Computed values

crystal  symmetry  system  theory  remark  result  experiment
CaY  Pm-3m, No. 221  -  DFT-PBE  without LO-TO splitting  highest-frequency Γ mode without LO–TO splitting 174 cm⁻¹  -
GaS (gallium monosulfide)  -  ultrathin sheet, -1.5% biaxial strain in its plane  DFT-PBEsol  -  wavenumber of the lowest-lying optical phonon at the Brillouin zone centre (negative if imaginary) 76.91 cm⁻¹  -
Hf4VCr2N7  C2/m, No. 12  -  PW91  doubtful: it includes the strain energy of another functional's geometry  ΔEf -1.5 eV/atom  -
MnCo3  Pm-3m, No. 221  -  DFT-r2SCAN  -  ΔEf 0.0 eV/atom  -
TiVO4  I-4m2, No. 119  -0.5% uniaxial strain along [001]  DFT-PBE  -  density of electronic states g(E) within roughly 0.2 eV on either side of the Fermi level 0.544 states/eV per atom; spin polarization near EF 94.90 %; maximum site-projected spin moment 0.790 Bohr magnetons; elastic strain energy 0.074 meV atom⁻¹; applied uniaxial stress (σ > 0 for tension) -0.482 GPa  -
InAlPAs  Pmm2, No. 25  +1.5% shear strain between [100] and [001]  DFT-PBEsol  doubtful  electron band mass 0.10 mₑ  -
BiF3  Fm-3m  started as Fm-3m  SevenNet-0+D3(BJ) (machine-learned potential)  -  ΔEf -2.2 eV/atom  formation enthalpy -910.4 kJ/mol (cubic, 298 K)
ScInN2  P-3m1  -  DFT-PBEsol  -  electron band mass 0.38 mₑ  -
Sr2TiSnO6  I4/m, No. 87  +0.5% biaxial strain in the (001) plane  rigid-ion Morse (force field)  doubtful  elastic strain energy 0.556 meV atom⁻¹; mean in-plane stress σ∥ (positive = tensile) 1.374 GPa  -
AuCu3Sn4  P2/m, No. 10  +3% uniaxial strain along [100], other dimensions held  DFT-PBEsol  -  elastic strain energy 7.965 meV atom⁻¹; applied uniaxial stress (σ > 0 for tension) 4.492 GPa  -
Na2SeO  P63mc, No. 186  -  SevenNet-l3i5 (machine-learned potential)  without LO-TO splitting  highest-frequency Γ mode without LO–TO splitting 568 cm⁻¹  -
Na3AgS2  Ibam, No. 72  -0.5% biaxial strain in the (001) plane  HSE06@PBE  -  calculated direct band gap 3.706 eV  -
TaGeC2  P63mc  on the lattice of TaSiC2  PET-MAD-S 1.6 (machine-learned potential)  without LO-TO splitting  highest-frequency Γ mode without LO–TO splitting 787 cm⁻¹  -
WO3 (tungstia)  Pm-3m, No. 221  +2% biaxial strain in the (110) plane, other dimensions held  CHGNet 0.3.0 (machine-learned potential)  -  elastic strain energy 18.18 meV atom⁻¹; mean in-plane stress σ∥ (positive = tensile) 9.895 GPa  -
ScBN2  P4/mmm, No. 123  -  PW91  -  density of electronic states g(E) within roughly 0.2 eV on either side of the Fermi level 0.162 states/eV per atom; Fermi-surface average of vF 4.671 10⁵ m/s  -
TiNbRu2  P4/mmm  -  PET-OMat-S (machine-learned potential)  -  ΔEf -0.5 eV/atom  -
HfVSi4  Amm2, No. 38  +2.25% shear strain between [100] and [010]  PET-OMat-S (machine-learned potential)  -  elastic strain energy 2.520 meV atom⁻¹; shear stress 2.409 GPa  -
Li2MgPb  Fm-3m, No. 225  -  revPBE  -  wavenumber of the lowest-lying optical phonon at the Brillouin zone centre (negative if imaginary) 121.0 cm⁻¹  -
AlB3As4  P-43m, No. 215  -3% biaxial strain in the (001) plane  DFT (LDA)  doubtful: it includes the strain energy of another functional's geometry  elastic strain energy 19.17 meV atom⁻¹  -
Ba2CuS3  P-6, No. 174  -  DFT-PBE  -  density of electronic states g(E) within roughly 0.2 eV on either side of the Fermi level 0.664 states/eV per atom; spin polarization near EF -39.57 %; maximum site-projected spin moment 0.328 Bohr magnetons  -
Ru2CoCu  Pmmm, No. 47  -3% biaxial strain in the (001) plane  DFT-PBEsol  doubtful  lattice parameter a 2.488 Å; cell parameter along the b axis 3.563 Å; lattice parameter c 5.335 Å; mass density 11.40 g/cm^3; mean nearest-neighbor separation 2.488 Å; min. Co–1NN distance 2.488 Å  -
Hg3Zn3TeS2Se3  P31m  -  DFT-PBE  -  elastic tensor component C44 16.22 GPa; VRH Poisson's ratio 0.332; speed of sound (longitudinal, polycrystalline) 3.369 km s⁻¹; polycrystalline transverse sound velocity 1.692 km s⁻¹; elastic Debye temperature θD 189.2 K  -
Zr2TiMoSi8  P2, No. 3  +2% uniaxial strain along [100]  DFT-PBE  -  cell volume per atom 15 Å³ per atom  -
ZnCdGaAl3O8  R3m  +1.5% biaxial strain in the (0001) plane  DFT-PBEsol  -  lattice parameter a 5.930 Å; lattice parameter c 14.39 Å; mass density 5.190 g/cm^3; mean nearest-neighbor separation 1.956 Å; min. Ga–1NN distance 1.983 Å; d_max from Ga to its first coordination shell 2.022 Å  -
Fe2Pt3PdNi2  Pmm2  -1.6% uniaxial strain along [001]  DFT-PBE  -  density of electronic states g(E) within roughly 0.2 eV on either side of the Fermi level 0.875 states/eV per atom; spin polarization near EF -51.33 %; maximum site-projected spin moment 3.133 Bohr magnetons  -
hexagonal-diamond germanium  -  -0.5% uniaxial strain along [11-20]  DFT (LDA)  -  cell volume per atom 22 Å³ per atom  unstrained Ge (Fd-3m): volume 22.63 Å³/atom (298 K, diffraction)
CuGaW2O8  C2/c, No. 15  +2% biaxial strain in the (100) plane, other dimensions held  DFT-r2SCAN  -  mean nearest-neighbor separation 1.895 Å; min. W–1NN distance 1.813 Å; d_max from W to its first coordination shell 2.220 Å  -
wurtzite beryllium telluride  -  +1.5% biaxial strain in the (0001) plane  HSEsol  -  calculated band gap Eg 2.9 eV  unstrained BeTe (zinc blende, F-43m): band gap 2.8 eV (300 K, indirect, optical reflection)
GeSiAs2O  Cc, No. 9  -  r2SCAN+D3(BJ)  -  calculated band gap Eg 1.0 eV  -
Mn5Co4Pd  P4/mmm, No. 123  -  PET-OMat-S (machine-learned potential)  -  ΔEf -0.1 eV/atom  -
K2NaAsCl6  Fm-3m, No. 225  at 4 GPa  DFT-PBEsol  -  cell volume per atom 24 Å³ per atom  -
HfTiS4  P-3m1, No. 164  +2.4% uniaxial strain along [0001]  GW (G0W0 from PBE)  -  calculated direct band gap 1.551 eV  -